First-principles data

Ca2CuAgCoO2S2 [I-4m2] was studied in DFT (r2SCAN), where its magnetization M equals 0.27 μ_B/atom. Within r2SCAN+rVV10, Ge2SbAsF10 [P1] is found to have an atomic volume of 15.2 Å^3/atom. The (100) surface of In3Ga2PSb4 [Imm2] (8.8 Å film) was studied in hybrid DFT (HSE06), where its calculated bandgap energy equals 1.07 eV. Within DFT (r2SCAN), a (10-10)-oriented Fe3Pt surface [P63/mmc] (11.2 Å film) is found to have an E_surf of 2.05 J/m2. The (110) surface of TaRh2Al [P4/mmm] (4.1 Å film) was studied in DFT (r2SCAN), where its mean nearest-neighbor separation equals 2.616 Å, its distance between the top and bottom atomic planes of the slab equals 2.165 Å and its minimum nearest-neighbour distance equals 2.612 Å. RbCdSbCl6 [P312] was studied in DFT (r2SCAN), where its atomic volume equals 32.8 Å^3/atom. Within PBEsol+DMFT, V substituting for Zn in ZnAl2O4 spinel [Fd-3m] (1 in 8) is found to have a largest long-lived d-shell local moment in the paramagnetic state of 2.888 μB and an instantaneous d-shell moment (maximum over sites) of 2.951 μB. Hf-site Na (site 1 of 2) in Hf5TiN6 [R32] (1 in 20) was studied in hybrid DFT (HSE06), where its electronic density of states near the Fermi level (within about 0.4 eV) equals 0.201 states/eV per atom. Within DFT (PBEsol), a neutral Pt-on-Hf antisite in Hf2Pt9Bi [P4/mmm] (24-atom cell) is found to have an electronic density of states near the Fermi level (within about 0.4 eV) of 0.611 states/eV per atom. a (001)-oriented NiCu surface [C2/m] (4.2 Å film) was studied in vdW-DF-cx (remark: doubtful: it includes the strain energy of another functional's geometry), where its E_surf equals 2.56 J/m2. Within DFT (r2SCAN), I substituting for Br in a sheet of At2Br (1 in 12) is found to have a calculated largest energy gap near the Fermi level of 1.371 eV and a calculated energy gap between occupied and unoccupied states of 1.371 eV. Within SevenNet-0 (machine-learned potential), a neutral Pd-on-Cd antisite in Pd5CdP [P4/mmm] (28-atom cell, from the pure elements) is found to have a formation energy E_f of 1.16 eV. a (11-20)-oriented SrAlSiH surface [P3m1] (16.8 Å film) was studied in HSEsol, where its calculated bandgap energy equals 1.12 eV. In the lab, bulk SrAlSiH (P3m1) shows a band gap of 0.63 eV (powder, optical absorption). A neutral Al vacancy defect in LaYGa2Al2 [P-3m1] (24-atom cell) was studied in OFR2, where its electronic density of states near the Fermi level (within about 0.4 eV) equals 0.606 states/eV per atom. Within hybrid DFT (HSE06), Ti-site Mn (site 2 of 2) in Ti2AgAl3 [P3m1] (1 in 8) (remark: doubtful: the cells may be in different spin or electronic states, so their differences needn't come from the stated change) is found to have a substitutional energy of 0.26 eV. A two-dimensional (2D) nanosheet of YBr3 [R-3] (2 layers) was studied in rVV10, where its E_vac − E_CBM equals 3.69 eV.